DFT results

GGA-PBEsol predicts that Co10CuPd (Cm) has a density of 9.713 g/cc, an average nearest-neighbor distance of 2.433 Å, a lattice parameter a of 4.954 Å, a cell parameter along the b axis of 8.046 Å, a lattice parameter c of 6.630 Å and a conventional-cell β of 100.8 °. r²SCAN predicts that Y3HfO (Pm-3m) has a density of 6.812 g/cc, an average nearest-neighbor distance of 2.613 Å, a lattice parameter a of 4.826 Å and an avg. NN distance at the Hf site (12 neighbors) of 3.413 Å. r2SCAN+rVV10 gives Ta2Al2O2BrCl7 (P1) a density of 4.127 g/cc, an average nearest-neighbor distance of 2.255 Å, a lattice parameter a of 6.341 Å, a cell parameter along the b axis of 7.696 Å, a lattice parameter c of 7.988 Å and a mean radius of the first coordination shell around the aluminum site of 2.969 Å. r²SCAN gives V₁₀Si₆C (P-31m) a density of 5.466 g/cc, an average nearest-neighbor distance of 2.281 Å, a lattice parameter a of 7.103 Å, a lattice parameter c of 4.798 Å and a mean radius of the first coordination shell around the vanadium site of 2.394 Å. r²SCAN gives Zr2Si (P-62m) a density of 5.876 g/cc, an average nearest-neighbor distance of 2.786 Å, a lattice parameter a of 7.379 Å, a lattice parameter c of 3.785 Å and a smallest separation between any zirconium atom and another atom of 2.674 Å. Experimentally, Zr2Si (C16, I4/mcm) has a density of 6 g/cm³. r²SCAN gives Al₃Cu₂Ni₂ (I4mm) a density of 6.401 g/cc, an average nearest-neighbor distance of 2.478 Å, a lattice parameter a of 2.921 Å, a lattice parameter c of 19.79 Å and an avg. NN distance at the Ni site (8 neighbors) of 2.475 Å. r²SCAN gives ordered Zr₀.₅Ti₀.₅N (Cm) a density of 6.404 g/cc, an average nearest-neighbor distance of 2.161 Å, a lattice parameter a of 10.83 Å, a cell parameter along the b axis of 6.274 Å, a lattice parameter c of 5.409 Å and a conventional-cell β of 109.4 °. HSE predicts that AlCs₃F₆ (Fm-3m) has a density of 4.414 g/cc, an average nearest-neighbor distance of 2.229 Å, a lattice parameter a of 9.330 Å and an avg. NN distance at the Al site (6 neighbors) of 1.826 Å. Experiment gives it a = 9.323 Å (diffraction).